Calculated properties

rhombohedral BiTlTe₂ (R-3m, No. 166) was studied in rVV10, where its volume equals 36.6 Å³/atom.

Within GGA-PBE, Cu2ZnGeSe4 (I-4) is found to have a volume of 22.6 Å³/atom. In the lab, Cu2ZnGeSe4 (I-42m) shows a volume of 21.73 Å³/atom (diffraction).

Within DFT-LDA, cubic Ti₄CdCu₃O₁₂ (Im-3, No. 204) is found to have a volume of 9.7 Å³/atom. In experiments on it, the volume is 10.09 Å³/atom (diffraction).

Within r2SCANh, Magnéli phase V₅O₉ is found to have a volume of 10.1 Å³/atom. Experimentally, it has a volume of 10.09 Å³/atom (diffraction).

Within vdW-DF2, PtHg2 (P4/mmm) is found to have a volume of 26.4 Å³/atom. When it is measured, the volume is 21.33 Å³/atom (diffraction).

Within r2SCAN meta-GGA, dhcp La is found to have a volume of 37.3 Å³/atom. When it is measured, the volume is 37.42 Å³/atom (diffraction).

monoclinic HgSb₄S₈ (C2/c, No. 15) was studied in PBE+D3, where its volume equals 23.2 Å³/atom. In the lab, it shows a volume of 24.06 Å³/atom (diffraction).

zinc-blende CdSe (F-43m) was studied in r2SCAN+D3, where its volume equals 28.4 Å³/atom. When CdSe (P63mc) is measured, the volume is 28.05 Å³/atom (diffraction).

Within PBE0, orthorhombic Nb₂Bi₂SrO₉ (Cmc2₁, No. 36) is found to have a volume of 13.9 Å³/atom. In experiments on it, the volume is 13.53 Å³/atom (diffraction).

sulvanite (VCu₃S₄) was studied in SCAN, where its volume equals 19.2 Å³/atom. When VCu3S4 (P-43m) is measured, the volume is 19.59 Å³/atom (diffraction).

Within r2SCANh, ZrSiO4 (I41/amd) is found to have a volume of 10.9 Å³/atom. When ZrSiO4 (I41/amd) is measured, the volume is 10.86 Å³/atom (diffraction).

chalcopyrite ZnSiAs₂ (I-42d, No. 122) was studied in r2SCAN meta-GGA, where its volume equals 21.5 Å³/atom.

Within vdW-DF3-opt2, PbTaSe2 (P-6m2) is found to have a volume of 24.3 Å³/atom. Experimentally, PbTaSe2 (P-6m2) has a volume of 23.96 Å³/atom (diffraction).

zircon-type VGdO₄ was studied in DFT-LDA, where its volume equals 13.1 Å³/atom. In experiments on it, the volume is 13.63 Å³/atom (diffraction).

full-Heusler GaVMn₂ was studied in SCAN, where its volume equals 13.6 Å³/atom. When it is measured, the volume is 14.15 Å³/atom (diffraction).

L12 PdAu3 (Pm-3m) was studied in GGA-PBE, where its volume equals 17.3 Å³/atom.

Within RPBE, orthorhombic SnGaKSe₄ (I222, No. 23) is found to have a volume of 38.4 Å³/atom.

potassium red bronze (Mo₃KO₉) was studied in HSE06+D3, where its volume equals 13.3 Å³/atom. Experiment gives it a volume of 13.59 Å³/atom (diffraction).

monoclinic MoOCl₂ (C2/m, No. 12) was studied in PBE+D3, where its volume equals 19.1 Å³/atom.

orthorhombic YbCl₂ (Pbca, No. 61) was studied in BEEF-vdW, where its volume equals 27.0 Å³/atom. Experimentally, it has a volume of 25.61 Å³/atom (diffraction).

2H-WSe₂ (P6₃/mmc, No. 194) was studied in GGA-PBEsol, where its volume equals 20.4 Å³/atom. Measurements on it find a volume of 20.15 Å³/atom (diffraction).

SrAuSi3 (I4mm) was studied in optB86b-vdW, where its volume equals 19.4 Å³/atom.

Within HSEsol, monoclinic CsSbS₂ (P2₁/c, No. 14) is found to have a volume of 31.9 Å³/atom. When CsSbS2 (P21/c) is measured, the volume is 32.64 Å³/atom (diffraction).

Within PBE+D3, YMnO3 (P63cm) is found to have a volume of 12.3 Å³/atom. When YMnO3 (P63cm) is measured, the volume is 12.41 Å³/atom (293 K, diffraction).